First-principles data

## hexagonal Hf4AuHgC2 in P-6m2
HSE06 results
remark: doubtful: it includes the strain energy of another functional's geometry
ΔHf: -0.8 eV per atom

## Mo2ZnC in R-3m
HSE06 results
density of electronic states g(E) within roughly 0.2 eV on either side of the Fermi level: 0.522 states/eV per atom
avg. Fermi velocity vF: 5.045 10⁵ m/s

## tetragonal NbRu3 in I4/mmm
PBEsol results
density of electronic states g(E) within roughly 0.2 eV on either side of the Fermi level: 1.050 states/eV per atom
avg. Fermi velocity vF: 4.444 10⁵ m/s

## MnAl2 in P4/mmm
PBEsol+SOC results
net magnetization: 0.4 μB/atom

## rhombohedral Cu3AgAl4O8 in R-3m
DD-RSH-CAM results
calculated bandgap energy: 4.2 eV

## tetragonal ordered Mg0.25Cd0.25Zn0.5S in I-42m
r2SCANh results
calculated minimum direct band gap: 3.208 eV

## monoclinic Ga2Al2NP3 in Cm
GFN1-xTB (tight binding) results
min. optical phonon freq. at Γ (imag. as negative): 79.75 1/cm

## tetragonal NbW8 in I4/mmm, -3% isotropic strain within the (001) plane
MACE-MPA-0 (machine-learned potential) results
energy difference ΔE with respect to the unstrained lattice: 61.13 meV per atom
mean in-plane normal stress in the tension-positive convention: -20.57 GPa

## orthorhombic IrCuN4 in Cmmm
SevenNet-l3i5 (machine-learned potential) results
remark: without LO-TO splitting
highest phonon wavenumber at q = 0 (without LO–TO splitting): 695 1/cm

## cubic Ba2MnVO6 in Fm-3m, external pressure of 10 GPa
PBEsol+DMFT results
largest long-lived d-shell local moment in the paramagnetic state: 2.866 Bohr magnetons
maximum equal-time d-shell moment: 3.070 Bohr magnetons

## monoclinic MgHg2STe2 in Cm
PET-OMAD-S (machine-learned potential) results
Voigt–Reuss–Hill shear modulus: 12.40 GPa
Hill Young's modulus EH: 33.90 GPa
Hill-averaged Poisson ratio: 0.366
polycrystalline longitudinal sound velocity: 3.022 km/s
polycrystalline shear wave velocity: 1.387 km/s
elastic-constant Debye temperature TD: 148.8 K

## orthorhombic C14H9I in Pnma
r2SCAN+D3(BJ) results
orientationally averaged effective hole mass (harmonic average): 3.442 m₀

## orthorhombic TiMoGe in Pnma
r2SCAN results
d_max from Ge to its first coordination shell: 2.825 Å

## TaPb2 in Fddd, +1% uniaxial strain along [010]
OFR2 results
density of electronic states g(E) within roughly 0.4 eV on either side of the Fermi level: 0.550 states/eV per atom

## C3Si2 in Imma
AM05 results
calculated bandgap energy: 0.0 eV

## monoclinic Cu2MnSiSSe3 in Cm
r2SCAN results
polycrystalline shear wave velocity: 2.328 km/s
elastic-constant Debye temperature TD: 283.0 K

## rhombohedral Ta3WB3 in R3m
r2SCAN results
atomic volume: 13 Å³/atom

## rhombohedral Ag5PdAl9 in R3
EAM (force field) results
atomic volume: 19 Å³/atom

## tetragonal UCu2Si2 in I4/mmm
optB88-vdW results
density of electronic states g(E) within roughly 0.2 eV on either side of the Fermi level: 1.294 states/eV per atom
spin polarization around the Fermi energy: 75.45 %
highest spin moment of any atom: 2.166 Bohr magnetons
measured: ordered moment 2 μB (for U, neutron powder diffraction)

## monoclinic InGa4P2N2Sb in Cm, external pressure of 5 GPa
r2SCAN results
atomic volume: 18 Å³/atom

## orthorhombic BaNiO2 in Cmcm, +0.8% isotropic strain within the (100) plane
HSE06 results
a: 5.731 Å
lattice constant b: 9.213 Å
cell parameter along the c axis: 4.826 Å
theoretical density: 5.945 g cm⁻³
mean NN distance: 2.079 Å
shortest bond length from Ni to its first coordination sphere: 1.880 Å
measured: BaNiO2 (Cmcm): a = 5.735, b = 9.19, c = 4.755 Å (diffraction, on the paper's own axes)

## monoclinic TaMo in C2/m
PET-OMAD-S (machine-learned potential) results
incompressibility: 221 GPa

## NaRa2ReO6 in Fm-3m
HSE06 results
a: 8.436 Å
theoretical density: 8.378 g cm⁻³
mean NN distance: 2.147 Å

## tetragonal MgGeP2 in I-42d, +2% isotropic strain within the (001) plane
HSE06 results
calculated bandgap energy: 1.9 eV
measured: unstrained MgGeP2 (sphalerite, F-43m): band gap 2.0 eV